DFT results

With HSE06+D3, we obtain for SrPtCl6 (R-3m) (remark: doubtful: it relaxed to a cell whose proportions differ from the given one's by over 8%) a calculated bandgap of 3.1 eV.
Calculations on Ga7N3As4 (R3m) (at 8 GPa) with DFT-PBEsol yield a calculated bandgap of 0.0 eV.
With GW (G0W0 from PBEsol), we obtain for B1 scandium monoselenide (biaxial ε_∥ = -3%, (111) plane) a calculated bandgap of 0.0 eV.
Calculations on Ba2SrCaS4 (P2/m, #10) with hybrid DFT (HSE06) yield a calculated bandgap of 3.1 eV.
With DFT-PBEsol, we obtain for NaMnAs (P4/nmm, #129) (P = 4.5 GPa) a calculated bandgap of 0.0 eV.
With B1WC, we obtain for Rb2Na2Au2SbP (Pm, #6) a calculated bandgap of 1.1 eV.
Calculations on NiVO4 (Imma) (+2.4% biaxial strain in the (001) plane) with GAM yield a calculated bandgap of 0.0 eV.
With vdW-DF2, we obtain for Cd2Zn3STe4 (R3m, #160) (shear strain of +6.75% between the [1-100] and [11-20] directions) (remark: doubtful: the gap is so narrow that the bands may be crossed or inverted) a calculated bandgap of 0.0 eV.
With revTPSS, we obtain for BaIn2O4 (P2_1/m, #11) (biaxial ε_∥ = +1.6%, (100) plane) a calculated bandgap of 2.3 eV. In experiments on unstrained BaIn2O4 (monoclinic, P21/c), the band gap is 2.8 eV (powder, diffuse reflectance).
With AM05, we obtain for GaAl3N2As2 (Cm) a calculated bandgap of 0.0 eV.
Calculations on ZrFeZn5 (P4/mmm, #123) with DFT (LDA) yield a calculated bandgap of 0.0 eV.
Calculations on C9H6CrO3 (benzene chromium tricarbonyl) (P2_1/m, #11) (P = 1 GPa) with HSE06+D3 yield a calculated bandgap of 4.3 eV.
Calculations on PbS (Pm-3m) (at 6 GPa) with hybrid DFT (HSE06) yield a calculated bandgap of 0.0 eV. Experimentally, PbS (Fm-3m) at ambient pressure has a band gap of 0.41 eV (bulk).
With DFT-PBEsol, we obtain for SrSnSe2 (Cm, #8) a calculated bandgap of 0.2 eV.
Calculations on BaTiSe3 (P3m1) (on the lattice of BaTiS3) with hybrid DFT (HSE06) yield a calculated bandgap of 1.0 eV. In experiments on unstrained BaTiSe3 (P31c), the band gap is 0.2 eV (lowest absorption edge in polarised infrared transmission).
With DFT-PBEsol, we obtain for Ni5Ag3 (Fmmm) (-3.6% uniaxial strain along [100]) a calculated bandgap of 0.0 eV.